Calculated properties

Y3TiAl2O9 in P-3m1 was studied in r²SCAN, where its formation energy equals -3.46 eV/atom.
Within r²SCAN, CrGa in Fd$\bar{3}$m, no. 227 is found to have a volume of 14.5 Å³/atom. In experiments on CrGa (R-3m), the volume is 13.78 Å³/atom (diffraction).
In4GaAlSb6 in Cm was studied in PBEsol+D3 (remark: doubtful: it includes the strain energy of another functional's geometry), where its formation energy equals -0.08 eV/atom.
Within PET-OMat-S (machine-learned potential), V$_{4}$W in R$\bar{3}$m, no. 166 (pressure: 4.5 GPa) is found to have a volume of 13.7 Å³/atom.
Within WC, Pd$_{2}$PtAuZn in Cmcm, no. 63 is found to have a theoretical band gap of 0.00 eV.
Sc$_{2}$Bi$_{2}$Sb$_{2}$Te$_{9}$ in Cm, no. 8 (pressure: 4 GPa) was studied in HSE06+D3(BJ), where its theoretical band gap equals 0.69 eV.
wurtzite AlN in P63mc (+1.12% shear strain between [11-20] and [1-100]) was studied in HLE17, where its electron effective mass equals 0.33 m_e.
Within WC, EuMgSb in I4/mmm, no. 139 is found to have a magnetic moment of 2.33 μB/atom.
Within MVS, LiReO$_{4}$ in I4$_{1}$cd, no. 110 (remark: doubtful) is found to have a hole mass (harmonic mean over directions) of 6.921 m_e.
Rb$_{3}$CoH$_{6}$ in Fm$\bar{3}$m, no. 225 (biaxial ε$_{∥}$ = +1.2%, (111) plane) was studied in GGA-PBEsol, where its onset of strong absorption (10 per μm) equals 3.758 eV, its reflectance at 589 nm equals 12.33 %, its refractive index at 589 nm equals 2.082, its extinction coefficient at 589 nm equals 0.003, its refractive index at 193 nm equals 1.331 and its extinction coefficient at 193 nm equals 0.819.
Within LDA+U, EuMg$_{5}$ in P6/mmm, no. 191 is found to have a volume of 25.7 Å³/atom. In experiments on EuMg5 (P63/mmc), the volume is 28.07 Å³/atom (diffraction).
VPd$_{5}$Si in P4/mmm, no. 123 was studied in r²SCAN, where its elastic constant C13 equals 131.4 GPa, its elastic constant C33 equals 278.2 GPa, its elastic constant C44 equals 78.09 GPa, its largest spin moment on one atom equals 1.759 μB, its Poisson's ratio (Hill average) equals 0.316 and its longitudinal speed of sound in a polycrystal equals 5.399 km/s.
Within PBEsol+SOC, Fe2Co2Si in R-3m is found to have a magnetic moment of 1.37 μB/atom.
TiTaIrRu$_{5}$ in Pmm2, no. 25 (in the unit cell of TiTaIrCo$_{5}$) was studied in GGA-PBEsol, where its elastic Debye temperature equals 561.5 K.
anti-CdCl2-type Cs$_{2}$O (biaxial ε$_{∥}$ = +1.5%, (0001) plane) was studied in r2SCAN+D3(BJ), where its lowest optical phonon at the zone centre (negative if imaginary) equals 54.96 cm⁻¹.
Within r2SCAN+D4, C$_{2}$H$_{9}$N$_{4}$O$_{4}$P in Cc, no. 9 (pressure: 2 GPa) (remark: doubtful) is found to have a hole mass (harmonic mean over directions) of 4.353 m_e.
Ti$_{6}$ZnSn in P4/mmm, no. 123 (-3% uniaxial deformation along [001], cell otherwise fixed) was studied in vdW-DF3-opt1, where its theoretical band gap equals 0.00 eV.
WOBr$_{4}$ in I4, no. 79 was studied in LDA (remark: doubtful: it includes the strain energy of another functional's geometry), where its formation energy equals -1.26 eV/atom. Experiment gives it a formation enthalpy of -130.1 kcal/mol (298 K).
InGaAlAs$_{3}$ in I4mm, no. 107 was studied in SCAN (remark: doubtful: it includes the strain energy of another functional's geometry), where its formation energy equals -0.12 eV/atom.
Ta$_{4}$RhFe$_{3}$ in P4/mmm, no. 123 was studied in r2SCAN+rVV10, where its density of states within about 0.2 eV of the Fermi level equals 0.781 states/eV per atom, its spin polarisation near the Fermi level equals 37.88 % and its largest spin moment on one atom equals 1.890 μB.
Within MACE-MPA-0 (machine-learned potential), PbBi3Fe3TiO12 in R3 is found to have a volume of 13.1 Å³/atom.
Within rMS-RPBEl, PtCu$_{6}$ in R$\bar{3}$, no. 148 is found to have a density of states within about 0.2 eV of the Fermi level of 0.312 states/eV per atom.
Within AFQMC, CO$_{2}$-III in Cmce, no. 64 is found to have a cohesive energy of 5.693 eV/atom.
Within LDA, 2H-YCuO$_{2}$ (biaxial ε$_{∥}$ = -1.2%, (10$\bar{1}$0) plane) (remark: doubtful) is found to have a hole mass (harmonic mean over directions) of 1.542 m_e.
Mn$_{2}$RhSe$_{4}$ in C2/m, no. 12 (FM configuration) was studied in N12 (remark: doubtful: it relaxed to a cell whose proportions differ from the given one's by over 8%), where its volume equals 16.1 Å³/atom.
cubic BaTiO3 in Pm-3m (-2.4% biaxial strain in the (001) plane) was studied in GGA-PBEsol, where its electron effective mass equals 0.56 m_e. When unstrained BaTiO3 (phase not stated) is measured, the electron mass is 10 m_e (smallest effective mass, slightly oxygen-deficient).
Within GGA-PBEsol, HfSi in F$\bar{4}$3m, no. 216 is found to have an energy relative to the Pnma structure of 1492 meV/atom.
Mn$_{4}$Co$_{2}$GaSi in P$\bar{4}$m2, no. 115 (biaxial ε$_{∥}$ = +2.4%, (001) plane) was studied in MS-PBEl (remark: doubtful), where its magnetic moment equals 0.62 μB/atom.
Fe$_{2}$Ir$_{2}$Co$_{2}$GaSi in P$\bar{4}$m2, no. 115 was studied in HSE06, where its theoretical band gap equals 0.00 eV.
FeB in P$\bar{6}$m2, no. 187 (+1.5% strain applied along the [1$\bar{1}$00] axis) was studied in r2SCAN+rVV10, where its density of states within about 0.2 eV of the Fermi level equals 0.410 states/eV per atom, its mean Fermi velocity equals 3.892 10⁵ m/s, its energy relative to the unstrained cell equals 2.231 meV/atom and its uniaxial stress, positive in tension equals 5.973 GPa.
Within r²SCAN, Zr3IrCo2 in P-3m1 (on the lattice of Ti3IrCo2) (remark: doubtful) is found to have a magnetic moment of 0.43 μB/atom.
Within optB88-vdW+U+SOC, YFe2S6 in P-31m is found to have a density of states within about 0.2 eV of the Fermi level of 0.673 states/eV per atom, a largest spin moment on one atom of 3.072 μB and a largest orbital moment on one atom, in size of 0.168 μB.